Computed values

## BaSi2 (P6/mmm), under uniaxial strain of -1% in the [11-20] direction
r2SCAN results
remark: without LO-TO splitting
top optical phonon: 432 cm-1
experiment: BaSi2 (orthorhombic, Pnma): highest zone-centre phonon 486 cm⁻¹ (film, Raman microscopy)

## ScGaAl2N4 (P3m1), at p = 6 GPa
PBEsol results
volume: 11.2 Å³/atom

## V4CN (C2/m), constrained to the Ta4CN lattice
PBEsol results
phonon-limited resistivity at 300 K: 88.5 μΩ cm

## Bi2AlO4F (C2/m)
SevenNet-0 (machine-learned potential) results
remark: without LO-TO splitting
top optical phonon: 646 cm-1

## Al3P2As (Imm2)
mBEEF results
calculated smallest direct gap: 2.160 eV

## Zn2HfO4 (C2/m), +1% equibiaxial strain in (010)
r2SCAN results
energy relative to the unstrained cell: 1.910 meV/atom
mean in-plane stress, positive in tension: 2.425 GPa

## Ru2AlSi (Fm-3m)
r2SCAN+rVV10 results
volume: 12.6 Å³/atom

## LiKO (R3m)
MACE-MPA-0 (machine-learned potential) results
volume: 15.6 Å³/atom

## BaLa2Ru (R3m)
PBEsol results
volume: 36.3 Å³/atom

## Ru2PtAg (Pmmm)
LDA results
energy of formation: 0.38 eV/atom

## YTiF6 (Fm-3m)
PBEsol results
energy of formation: -3.69 eV/atom

## HfTiC (Fmmm)
PBEsol results
longitudinal speed of sound in a polycrystal: 5.855 km/s
transverse speed of sound in a polycrystal: 3.447 km/s
elastic Debye temperature: 486.0 K

## KIBr (C2/m)
PBEsol results
static permittivity: 5.9

## ordered Mg0.5Zn1.5Ni (P6/mmm)
PBEsol+DMFT results
largest lasting moment of a d shell in the paramagnet: 0.038 μB
largest instantaneous moment of a d shell: 0.888 μB
mass enhancement of the quasiparticles: 1.160

## defect chalcopyrite CdAl2S4
vdW-DF-cx results
energy of formation: -1.09 eV/atom

## CdZn4SeTe4 (R3m), +1.2% equibiaxial strain in (10-10)
Stillinger-Weber (force field) results
volume: 28.5 Å³/atom

## GeSnSTe (C2/m)
r2SCAN results
density: 5.601 g/cm³
mean distance to the nearest neighbour: 2.732 Å
lattice constant a: 13.48 Å
lattice constant b: 4.169 Å
lattice constant c: 7.525 Å
β of the conventional cell: 100.3 °

## ordered Ga0.5Al0.5O (R-3m), under uniaxial strain of -1.2% in the [1-100] direction
r2SCAN results
volume: 10.2 Å³/atom

## Y6Ag3AuIn2 (I4mm)
HSEsol results
volume: 24.0 Å³/atom

## Pb4S2SeTe (I-4m2), at p = 0.5 GPa
HSE06 results
calculated band gap: 0.52 eV

## MgAl2TiO6 (R3), under uniaxial strain of -1.2% in the [0001] direction
mBJ results
calculated band gap: 4.66 eV

## Ga2Te5 (I4/m), shear strain of +2.4% between the [001] and [110] directions
PBEsol results
remark: doubtful
mean electronic relative permittivity: 17.19
long-wavelength refractive index (mean over directions): 4.146

## Rb2TeO4 (I4/mmm)
PET-OMat-S (machine-learned potential) results
volume: 17.0 Å³/atom

## LiNbO3-type MgTiO3 (R3c)
SCAN results
hole mass (harmonic mean over directions): 1.907 m_e

## ZrVBr6 (P-31m), at 1.5 GPa
PBEsol+SOC results
largest spin moment on one atom: 2.336 μB
largest orbital moment on one atom, in size: 0.004 μB

## Ga4AlN2As3 (R3m), +1% equibiaxial strain in (0001)
PET-OMat-S (machine-learned potential) results
volume: 18.9 Å³/atom

## AlGa3C2O2 (Fmm2)
PBEsol results
transverse speed of sound in a polycrystal: 4.094 km/s
elastic Debye temperature: 593.6 K

## Ga2AlTe3 (C2/m), under uniaxial strain of -2.4% in the [010] direction
PET-OMat-S+D3(BJ) (machine-learned potential) results
lowest optical phonon at the zone centre (negative if imaginary): 37.72 cm⁻¹

## Cs2RbInF6 (Fm-3m)
r2SCAN results
density: 4.546 g/cm³
mean distance to the nearest neighbour: 2.392 Å
lattice constant a: 9.463 Å
mean distance from the In site to its 6 nearest neighbours: 2.078 Å

## CuAl3 (Pm-3m), on the lattice of TiAl3
PBEsol results
electron-phonon coupling constant λ: 0.562
electrons' mean free path at 300 K: 10.24 nm

## In7Pb2 (P-31m)
HSE06 results
lowest optical phonon at the zone centre (negative if imaginary): 27.73 cm⁻¹

## Sc3Ru2Cu (P4/mmm)
r2SCAN results
resistivity from phonons at 300 K (in the basal plane): 11.13 μΩ cm
resistivity from phonons at 300 K (along c): 8.602 μΩ cm
electron-phonon coupling constant λ: 0.222
electrons' mean free path at 300 K: 13.74 nm